Calculated properties

## ordered Cs0.5Rb0.5VN2 (space group F-43m), +2% uniaxial strain along [110], other dimensions held
MS1 results
calculated Eg (direct): 0.809 eV

## Zr2VAuN (space group P4/mmm)
AM05 results
electronic density of states near the Fermi level (within about 0.2 eV): 0.761 states/eV per atom

## MgTi2O4 (space group Fd-3m), +1% biaxial strain in the (110) plane
PET-OMat-S (machine-learned potential) results
lowest ω_opt(Γ) (< 0 if imaginary): 146.3 cm-1

## MgZrZn (space group P4/nmm), +1.2% biaxial strain in the (001) plane
LDA results
calculated band gap Eg: 0.00 eV

## rubidium magnesium trichloride (RbMgCl3) (space group Pm-3m)
r2SCAN results
remark: without LO-TO splitting
maximum zone-center phonon frequency (no LO-TO splitting): 267 cm-1

## Al3ScO6 (space group R-3)
MACE-MPA-0 (machine-learned potential) results
GH: 75.78 GPa
modulus of elasticity (Hill average): 200.4 GPa
C11: 289.3 GPa
C12: 139.1 GPa
C13: 142.3 GPa
C33: 267.1 GPa

## NbSi2C3 (space group Imm2)
r2SCAN results
lowest ω_opt(Γ) (< 0 if imaginary): 169.9 cm-1

## molybdenum(VI) sulfide (MoS3) (space group Imma), +2% biaxial strain in the (001) plane
GFN1-xTB (tight binding) results
electronic density of states near the Fermi level (within about 0.2 eV): 0.486 states/eV per atom
E(ε) − E(0): 7.064 meV per atom
average in-plane normal stress (+ tensile, − compressive): 3.086 GPa

## PdZnF6 (space group R-3)
LDA results
cell volume per atom: 11.3 Å³ per atom
lab value: volume 12.10 Å³/atom (diffraction)

## B1 indium monophosphide, +1% biaxial strain in the (110) plane, other dimensions held
SCAN results
electronic density of states near the Fermi level (within about 0.2 eV): 0.521 states/eV per atom
mean Fermi velocity ⟨vF⟩: 7.137 10⁵ m/s

## AgCu2Cl4 (space group I-4)
r2SCAN results
formation energy: -0.66 eV per atom

## CsSrInI6 (space group P312)
rSCAN results
cell volume per atom: 53.7 Å³ per atom

## AuAgIn4 (space group P4/mmm)
PBEsol results
cell volume per atom: 23.4 Å³ per atom

## ordered Sc2In0.5Ga0.5C (space group P-6m2)
PBEsol results
C33: 187.2 GPa
C44: 44.65 GPa
ν_VRH: 0.242
vL (polycrystal): 6.019 km/s
speed of sound (shear waves, polycrystal): 3.510 km/s
Debye temperature from elastic constants: 447.2 K

## ordered Cd0.5Hg0.5S0.875Se0.125 (space group P3m1)
r2SCAN+D4+SOC results
cell volume per atom: 25.7 Å³ per atom

## Ca2AlF8 (space group C2/m)
SevenNet-0 (machine-learned potential) results
cell volume per atom: 13.2 Å³ per atom

## Cu2ZnZrSe4 (space group I-42m), +3% shear strain between [001] and [100]
LDA results
E(ε) − E(0): 0.705 meV per atom
shear stress σs: 0.359 GPa

## Sb2ZrO5 (space group Cmc21)
optB86b-vdW results
remark: doubtful: it includes the strain energy of another functional's geometry
formation energy: -2.23 eV per atom

## MgPtCuTl (space group F-43m)
WC results
electronic density of states near the Fermi level (within about 0.2 eV): 0.312 states/eV per atom
mean Fermi velocity ⟨vF⟩: 10.68 10⁵ m/s

## Ca2LaTaO6 (space group R-3), on the lattice of Sr2LaTaO6
HSE06 results
calculated Eg (direct): 5.252 eV

## CaB2HfO6 (space group R-3c)
r2SCAN+D3(BJ) results
orientationally averaged effective hole mass (harmonic average): 2.106 m0

## ordered In0.5Ga0.5P0.25Sb0.75 (space group P3m1)
r2SCAN+rVV10 results
cell volume per atom: 29.3 Å³ per atom

## VTa4 (space group R-3m)
r2SCAN+SOC results
electronic density of states near the Fermi level (within about 0.2 eV): 1.419 states/eV per atom

## Ti2MoAl (space group Fm-3m)
PBEsol results
electronic density of states near the Fermi level (within about 0.2 eV): 0.710 states/eV per atom
mean Fermi velocity ⟨vF⟩: 3.169 10⁵ m/s
GH: 45.71 GPa
modulus of elasticity (Hill average): 125.2 GPa
C11: 214.5 GPa
C12: 132.8 GPa

## CaSWO6 (space group P3)
PBEsol results
static dielectric constant: 14.6

## ordered LiIn0.5Ga0.5Se2 (space group I-4), at 1.5 GPa
SCAN+rVV10 results
calculated Eg (direct): 2.440 eV

## GeSb4STe6 (space group P-3m1)
r2SCAN results
electron effective mass: 0.12 m0

## HgZn4Te3S2 (space group P1)
Stillinger-Weber (force field) results
speed of sound (shear waves, polycrystal): 2.167 km/s
Debye temperature from elastic constants: 245.0 K

## chromium diselenide (CrSe2) (space group Cmcm)
LDA results
magnetization M: 0.00 μ_B/atom

## Au3Li (space group P4/mmm)
BEEF-vdW results
cell volume per atom: 17.2 Å³ per atom
lab value: Au3Li (Pm-3m): volume 15.68 Å³/atom (diffraction)

## Rb3NaH4Po4 (space group Imm2)
HSE06 results
remark: doubtful
calculated Eg (direct): 0.697 eV

## SrP (space group P-6m2)
r2SCAN results
remark: without LO-TO splitting
maximum zone-center phonon frequency (no LO-TO splitting): 324 cm-1